Simulation summary

## Ba1 Si1 Sr1 (No. 216)
HSE06 results
volume per atom: 40 Å³ per atom

## Li1 Rh1 Se2 (No. 164)
r2SCAN results
directionally averaged hole effective mass (harmonic mean): 0.872 m₀

## SiO2 (P6322), +1.6% uniaxial strain along [0001]
HSE06 results
remark: without LO-TO splitting
highest-frequency Γ mode without LO–TO splitting: 1233 cm⁻¹
observed: unstrained SiO2 (rutile (stishovite), P42/mnm): highest zone-centre phonon 967 cm⁻¹ (Raman scattering)

## ordered In0.5Ga0.25Al0.25P (No. 160)
r2SCAN+SOC results
E_form: -0.5 eV/atom

## Cd1 Mg1 N2 Sr1 (No. 107), using the SrMgZnN2 cell parameters
MACE-MPA-0 (machine-learned potential) results
lowest zone-centre optic mode frequency (negative when imaginary): -235.8 cm⁻¹

## Ba1 N3 V1 (No. 63)
HSE06 results
remark: doubtful
computed lowest direct bandgap: 0.428 eV

## Cd1 O5 Si1 Sn1 (No. 15), at 4 GPa
r2SCAN+D3(BJ)-ATM results
volume per atom: 12 Å³ per atom

## C5 Si3 (No. 8)
GFN1-xTB (tight binding) results
lowest zone-centre optic mode frequency (negative when imaginary): 261.2 cm⁻¹